Q: What does EAM (force field) give for TaAu₂Cu (space group P4/mmm) (remark: doubtful: it relaxed to a cell whose proportions differ from the given one's by over 8%)?
A: The GH is 20.52 GPa, the Hill Young's modulus EH is 58.31 GPa, the second-order elastic constant C11 is 123.7 GPa, the second-order elastic constant C12 is 120.1 GPa, the second-order elastic constant C13 is 137.2 GPa and the second-order elastic constant C33 is 175.5 GPa.

Experiment gives bulk BiO2 (C2/c) a band gap of 2.0 eV (powder).
Q: What does r2SCAN+D3(BJ) give for the (001) surface plane of BiO₂ (space group C2/c) (t_film = 6.6 Å)?
A: The calculated energy gap is 0.0 eV.

Task: estimate the HISS result for the (010) surface plane of InAlBSb₃ (space group Imm2) (t_film = 4.2 Å) (remark: doubtful: this k-mesh is coarse for a metal).
Answer: electron affinity 3.7 eV

Task: estimate the DFT-LDA result for a neutral vacant Th site in Na₂ThAs₂ (space group P3̄m1) (relative to the pure elements, supercell of 45 atoms) (remark: doubtful: it includes the strain energy of another functional's geometry).
Answer: formation enthalpy 7.5 eV